Computed values

Compound; Space group; System; Functional; Computed band gap [eV]; experiment
Pb4GeSi7; P3m1; at 8 GPa; DFT-HSE06; 0.00; -
CdCsSe3Y; Cmcm, #63; -; DFT-r2SCAN; 2.70; optical gap = 2.54 eV (for light along the 11.1 Å axis, at an unstated temperature, by optical absorption, on a single crystal)
F6Fr2Ni; Fm-3m, #225; +0.75% equibiaxial strain in (001); DFT-HSE06; 4.47; -
NbPtS2Se2; Pm, #6; -; vdW-DF-cx; 0.00; -
rhombohedral Al4C3; R-3m; -; SOGGA; 1.15; band gap = 2.3 eV (single crystal, optical absorption)
Co4Mn2Pt3; C2/m, #12; -3.6% equibiaxial strain in (001); DFT-HSE06; 0.00; -
C5H10N10O2; P-1, #2; -; HSE06+D3; 4.71; -
Al3S4; P-43m, #215; -; OFR2; 0.00; -